GGA-PBEsol predicts that Ag2HgSiS4 (space group Pmn2_1) has a ΔHf of -0.35 eV per atom.
GGA-PBEsol gives the (010) Zr6N5O surface (space group C2/m) (14.5 Å film) an electron work function of 3.39 eV.
r²SCAN gives a neutral B-site vacancy in Y2Pt2Pd4B (space group I4/mmm) (36-atom cell, from the pure elements) a formation energy E_f of -0.08 eV.
SCAN+rVV10 gives a sheet of ZrMo2Se4Te2 a density of states within about 0.4 eV of the Fermi energy of 0.398 states/eV per atom.
HSE predicts that the (11-20) YZnAsO surface (space group R-3m) (7.8 Å film) has a calculated min. direct gap of 1.887 eV. When bulk YZnAsO (P4/nmm) is measured, the band gap is 1.9 eV (optical).
GGA-PBEsol gives the (11-20) CsLaTe2 surface (space group R-3m) (7.0 Å film) a surface energy γ of 0.48 J m⁻².
HSE gives Mo4As5P (space group Cm) a density of states within about 0.4 eV of the Fermi energy of 0.210 states/eV per atom.
r²SCAN predicts that Ba3Cu2O6 (space group I4/mmm) (remark: doubtful: it includes the strain energy of another functional's geometry) has a ΔHf of -1.89 eV per atom.
MACE-MPA-0 (machine-learned potential) predicts that Zr2PdAl (space group P4/mmm) (remark: without LO-TO splitting) has a highest-frequency Γ mode without LO–TO splitting of 263 cm-1.
GGA-PBEsol predicts that the (100) Ba2HgPSb surface (space group P2_1/m) (7.6 Å film) has an ionization energy of 3.03 eV.
GGA-PBEsol gives PbTiAlSnO6 (space group Pm) a density of 6.763 g cm⁻³, a mean NN distance of 1.933 Å, a unit cell dimension a of 5.670 Å, a unit-cell edge length b of 3.695 Å, a cell length c of 5.928 Å and a β (conventional cell) of 100.8 degrees.
GGA-PBEsol gives the (100) MoRuAl4 surface (space group Cmmm) (9.0 Å film) a density of states within about 0.2 eV of the Fermi energy of 0.882 states/eV per atom.